Within LAK, orthorhombic Sr2CuO3 (distrontium cuprate) (Immm) is found to have a calculated energy band gap of 0.0 eV. Experimentally, Sr2CuO3 (Immm) has a band gap of 1.5 eV (single-chain cuprate).
Within PET-OMAD-S (machine-learned potential), GeSiCSn (R3m) is found to have a ΔHf of 0.4 eV/atom.
Within HSE06@PBE, a nanosheet of ordered BiBr0.5I0.5Cl2 (both in-plane lattice constants changed by +1.5%) is found to have a calculated smallest direct gap of 3.908 eV.
Within DFT (PBEsol), YRu2P2 (I4/mmm) is found to have a ΔHf of -1.1 eV/atom.
Within r2SCAN+D4, H4NF (P63mc) is found to have an elastic tensor component C33 of 38.12 GPa, an elastic tensor component C44 of 4.24 GPa, a ν_VRH of 0.427, a longitudinal wave speed cL in a polycrystal of 6.064 km s⁻¹, a speed of sound (shear waves, polycrystal) of 2.165 km s⁻¹ and an elastic Debye temperature θD of 339.3 K.
Cs2Au2Br5I (Fmm2) was studied in DFT (PBEsol) (remark: doubtful: it includes the strain energy of another functional's geometry), where its ΔHf equals -1.0 eV/atom.
zincblende cadmium selenide ([001], [110] shear strain component = +2.25%) was studied in r2SCAN meta-GGA, where its average distance from each atom to its closest neighbor equals 2.649 Å, its minimum distance from Cd to its nearest neighbors equals 2.649 Å and its maximum first-shell bond length around cadmium equals 2.657 Å.
Within rigid-ion Morse (force field), trigonal ordered Mg0.5Zn0.5O (P3m1) (under biaxial strain of +1.5% in the (0001) plane) is found to have an E_strained − E_unstrained of 2.171 meV atom⁻¹ and an average in-plane stress (tensile positive) of 1.795 GPa.
Within DFT-LDA, hexagonal ordered VS1.5Se0.5 (P-6m2) is found to have a D(E) averaged from about 0.4 eV below to about 0.4 eV above EF of 0.706 states/eV per atom, a spin polarization near EF of -7.08 % and a largest local magnetic moment (spin contribution) of 0.503 μB.
Within GFN1-xTB (tight binding), tetragonal InGa2As3 (I-4m2) (under biaxial strain of -1.2% in the (001) plane) is found to have a volume per atom of 24 Å³/atom.
Within RPBE, 4H-germanium (starting from the P63/mmc structure) is found to have a volume per atom of 25 Å³/atom. In the lab, Ge (Fd-3m) shows a volume of 22.63 Å³/atom (298 K, diffraction).
Within r2SCAN meta-GGA, HfN (P63/mmc) (at 5 GPa, started as P63/mmc) is found to have a D(E) averaged from about 0.2 eV below to about 0.2 eV above EF of 0.239 states/eV per atom.